Calculated properties

filled skutterudite LaRu4P12 (under biaxial strain of -1% in the (001) plane) was studied in PET-MAD-S 1.6 (machine-learned potential), where its average volume per atom equals 15.3 Å3/atom.
Within MACE-MPA-0 (machine-learned potential), alpha-BeSO4 (-1% uniaxial deformation along [110]) is found to have an average volume per atom of 12.3 Å3/atom. Experimentally, unstrained BeSO4 (I-4) has a volume of 11.59 Å³/atom (diffraction).